{"compound": "Ag3 Rb1 S2", "space_group": "C2/m, #12", "method": "HSE06 hybrid DFT", "calculated minimum vertical gap between the valence and conduction bands [eV]": 1.23}
{"compound": "Br6 Cd1 Ru1", "space_group": "P312, #149", "method": "r²SCAN+rVV10", "mass per unit volume [g/cm3]": 4.95, "cohesive energy [eV/atom]": 2.71}
{"compound": "Si2H3ClF4", "space_group": "R3m", "method": "optB86b-vdW", "cell volume per atom [Å3/atom]": 18.9}
{"compound": "Ti6AgAu", "space_group": "Pm-3", "method": "r2SCAN meta-GGA", "cell volume per atom [Å3/atom]": 16.6}
{"compound": "Ge2 O6 V1", "space_group": "P4₂/mnm, #136", "method": "DFT (PBE)", "mass per unit volume [g/cm3]": 5.47, "energy relative to competing phases [meV/atom]": 20, "cohesive energy [eV/atom]": 5.33}
{"compound": "cubic CeO₂", "observed": "density 7.13 g/cm³ (298 K)", "method": "DFT (PBE)", "mass per unit volume [g/cm3]": 7.01, "cohesive energy [eV/atom]": 6.97}
{"compound": "rock-salt BaO", "space_group": "Fm-3m", "observed": "density 5.992 g/cm³ (cubic, single crystal, 298 K), cohesive energy 233.3 kcal/mol (experimental atomization energy per formula unit)", "method": "r2SCAN meta-GGA", "mass per unit volume [g/cm3]": 5.98, "energy relative to competing phases [meV/atom]": -511, "cohesive energy [eV/atom]": 5.20}
{"compound": "F6 Lu1 Pb1 Rb1", "space_group": "Cmc2₁, #36", "method": "DFT (PBE)", "ΔE_f [eV/atom]": -3.16}
{"compound": "Br2 Cl4 Mo1", "space_group": "P-1, #2", "method": "HSEsol", "ΔE_f [eV/atom]": -0.65}
{"compound": "K3Ca2H7", "space_group": "I4/mmm", "method": "DD-r²SCANH", "calculated band-gap energy [eV]": 6.15}
{"compound": "Mn5Si3-type Zr₅Si₃", "system": "compare: mixture", "observed": "volume 18.71 Å³/atom (diffraction), formation enthalpy -138 kcal/mol (298 K)", "method": "RPBE", "V_0 (RPBE) [Å3/atom]": 19.66, "ΔE_f (RPBE) [eV/atom]": -0.812}
{"compound": "La1 Nb1 O6 Sr1 V1", "space_group": "Pc, #7", "method": "HSE06 hybrid DFT", "cell volume per atom [Å3/atom]": 12.8}
{"compound": "Ba2BiInSe5", "space_group": "Cmc21", "method": "r²SCAN+rVV10", "incompressibility [GPa]": 41}
{"compound": "Al3 C1 Zr5", "space_group": "P6₃/mcm, #193", "method": "r2SCAN meta-GGA", "ΔE_f [eV/atom]": -0.57}
{"compound": "Au1 Na2 O1", "space_group": "Pnnm, #58", "method": "r2SCAN meta-GGA", "cell volume per atom [Å3/atom]": 17.1}
{"compound": "K2SnBr6", "space_group": "Pnnm", "observed": "K2SnBr6 (phase not stated): formation enthalpy -1218 kJ/mol (298 K)", "method": "r²SCAN+rVV10", "ΔE_f [eV/atom]": -1.28}